Calculated properties

1. NbMo2S3Se3, sheet, +1% biaxial strain in its plane: GFN1-xTB (tight binding) density of states N(E) averaged over approximately EF ± 0.2 eV 0.726 states/eV per atom, strain energy 1.613 meV per atom, average in-plane stress (tensile positive) 0.845 N/m
2. BiSb in F-43m, #216: rSCAN density of states N(E) averaged over approximately EF ± 0.2 eV 0.471 states/eV per atom, average electron speed at the Fermi level 5.482 10⁵ m/s, energy difference ΔE with respect to the R3m phase 286.5 meV per atom
3. PtNi3CuAl3 in P4mm: LDA density of states N(E) averaged over approximately EF ± 0.2 eV 0.425 states/eV per atom
4. GeNb3C3Sn in P3m1, #156: r2SCAN density of states N(E) averaged over approximately EF ± 0.2 eV 0.446 states/eV per atom
5. PdNiSi2 in Pmc2_1, #26, [001] axis strained by +2%, remaining dimensions unchanged: PBEsol density of states N(E) averaged over approximately EF ± 0.2 eV 0.285 states/eV per atom, σ_uniaxial (tensile > 0) 5.441 GPa
6. double perovskite Cs2KAgF6: WC density of states N(E) averaged over approximately EF ± 0.2 eV 1.034 states/eV per atom
7. GaPbTe in R-3m, -1.5% biaxial strain in the (0001) plane: r2SCAN+rVV10 density of states N(E) averaged over approximately EF ± 0.2 eV 0.463 states/eV per atom, strain energy 3.082 meV per atom, average in-plane stress (tensile positive) -1.056 GPa
8. RuMoN in P4/nmm, #129: PBEsol density of states N(E) averaged over approximately EF ± 0.2 eV 0.849 states/eV per atom, directionally averaged bare plasma frequency 4.586 eV, intraband plasma frequency ωp (E ∥ ab) 5.313 eV, intraband plasma energy for polarisation parallel to the c axis 2.575 eV, directionally averaged resistivity–mean free path product 9.290 10⁻¹⁶ Ω m², basal-plane ρλ 7.018 10⁻¹⁶ Ω m²
9. GePb4 in R-3m, #166: PBEsol density of states N(E) averaged over approximately EF ± 0.2 eV 0.291 states/eV per atom, G_Hill 10.30 GPa, VRH-averaged elastic modulus E 28.06 GPa, C11 47.95 GPa, C12 24.39 GPa, C13 27.53 GPa
10. CsCl-type AlRu: PBE+rVV10L density of states N(E) averaged over approximately EF ± 0.2 eV 0.805 states/eV per atom, average electron speed at the Fermi level 5.499 10⁵ m/s
11. CoPdGe2 in Pmn21, +3% uniaxial strain along [100]: PBEsol density of states N(E) averaged over approximately EF ± 0.2 eV 0.334 states/eV per atom, strain energy 1.971 meV per atom, σ_uniaxial (tensile > 0) 1.638 GPa
12. NiPt in R-3m, #166, using the NiFe cell parameters: WC density of states N(E) averaged over approximately EF ± 0.2 eV 1.326 states/eV per atom, average electron speed at the Fermi level 3.751 10⁵ m/s, spin polarization near EF -53.23 %, largest local magnetic moment (spin contribution) 0.663 μB [experiment: unstrained Ni0.5Pt0.5 (alloy, Fm-3m): ordered moment 0.28 μB (for Ni, magnetic diffuse neutron scattering)]
13. MoSiC2 in P-4m2, #115, +2% isotropic strain within the (001) plane: TPSS density of states N(E) averaged over approximately EF ± 0.2 eV 0.664 states/eV per atom, average electron speed at the Fermi level 3.932 10⁵ m/s
14. MgCd2SnO4 in P3m1, #156: PBEsol+U density of states N(E) averaged over approximately EF ± 0.2 eV 0.078 states/eV per atom
15. NbC in F-43m, #216, external pressure of 10 GPa: r2SCAN density of states N(E) averaged over approximately EF ± 0.2 eV 0.416 states/eV per atom, average electron speed at the Fermi level 6.155 10⁵ m/s
16. rocksalt HfC in Fm-3m, #225, +3% isotropic strain within the (110) plane: AM05 density of states N(E) averaged over approximately EF ± 0.2 eV 0.145 states/eV per atom
17. Ag5PdSn2 in Pm, #6: PBE density of states N(E) averaged over approximately EF ± 0.2 eV 0.302 states/eV per atom
18. AgTe2Se in I4/mmm, -4.5% uniaxial strain along [001], other dimensions held: PBEsol density of states N(E) averaged over approximately EF ± 0.2 eV 0.465 states/eV per atom, average electron speed at the Fermi level 7.505 10⁵ m/s, σ_uniaxial (tensile > 0) -5.750 GPa
19. Ga3AlAsSb3 in P3m1, #156: PBE density of states N(E) averaged over approximately EF ± 0.2 eV 0.040 states/eV per atom
20. alpha′-Ag3In in Pm-3m: BLYP (remark: doubtful) density of states N(E) averaged over approximately EF ± 0.2 eV 0.333 states/eV per atom
21. Sr2TiIrO6 in I4/m, #87: revPBE density of states N(E) averaged over approximately EF ± 0.2 eV 0.465 states/eV per atom
22. PdTe2 in P-3m1, #164: PBEsol+SOC density of states N(E) averaged over approximately EF ± 0.2 eV 0.508 states/eV per atom, average electron speed at the Fermi level 5.937 10⁵ m/s
23. Y3Si2Cl in P-3m1, #164: LDA density of states N(E) averaged over approximately EF ± 0.2 eV 0.340 states/eV per atom
24. VPtTe4 in P2/m: r2SCAN density of states N(E) averaged over approximately EF ± 0.2 eV 0.433 states/eV per atom, spin polarization near EF 24.23 %, largest local magnetic moment (spin contribution) 1.866 μB
25. B2 RuTi: PBE density of states N(E) averaged over approximately EF ± 0.2 eV 0.257 states/eV per atom, average electron speed at the Fermi level 7.063 10⁵ m/s, G_Hill 109.1 GPa, VRH-averaged elastic modulus E 279.9 GPa, C11 416.6 GPa, C12 114.2 GPa
26. IrPdSi2 in Pmc2_1, #26: rSCAN density of states N(E) averaged over approximately EF ± 0.2 eV 0.187 states/eV per atom
27. ZrNbN2 in P4/mmm, #123: PBEsol density of states N(E) averaged over approximately EF ± 0.2 eV 0.434 states/eV per atom
28. CoNi2Si6 in P-3m1, #164, -4.5% (0001) biaxial strain, out-of-plane dimension fixed: PBE density of states N(E) averaged over approximately EF ± 0.2 eV 0.130 states/eV per atom, strain energy 72.92 meV per atom, average in-plane stress (tensile positive) -22.71 GPa
29. NiCl2 in Fm-3m, #225: r2SCAN (remark: doubtful) density of states N(E) averaged over approximately EF ± 0.2 eV 0.833 states/eV per atom, spin polarization near EF -100 %
30. AgIn in P-6m2, #187, +3% isotropic strain within the (0001) plane: r2SCAN+rVV10 density of states N(E) averaged over approximately EF ± 0.2 eV 0.290 states/eV per atom, average electron speed at the Fermi level 11.81 10⁵ m/s, average in-plane stress (tensile positive) 2.432 GPa
31. Pb2CGe in Pmn2_1, #31: TPSS density of states N(E) averaged over approximately EF ± 0.2 eV 0.136 states/eV per atom
32. Au7Zn in P2/m, #10, uniaxially strained by -0.75% along [010]: LDA density of states N(E) averaged over approximately EF ± 0.2 eV 0.276 states/eV per atom